Formula & Space group & Theory & Lattice parameter a [angstrom] & D$_{calc}$ [g/cm³] & Average distance from each atom to its closest neighbor [angstrom] & lab value \\
\hline
BaAl2 & Fd-3m & DFT (PBEsol) & 8.392 & 4.300 & 3.138 & a = 8.702 Å \\